Simulation summary

GdCu2Ge2 (I4/mmm)
functional: HSE03
theoretical electronic band gap: 0.00 eV

Ni3CuSn3 (Cm), (010) surface, 8.1 Å film
functional: r2SCAN+rVV10
theoretical electronic band gap: 0.00 eV

TaPd5Al4(101) slab (P4/mmm, tetragonal), 8.7 Å thin film
functional: HSE12s
theoretical electronic band gap: 0.00 eV

wolframite-type magnesium tungstate(001) slab (P2/c, monoclinic), 4.9 Å thin film
functional: PBEsol
theoretical electronic band gap: 4.42 eV
experiment: bulk MgWO4 (wolframite, monoclinic, P2/c): band gap 4.06 eV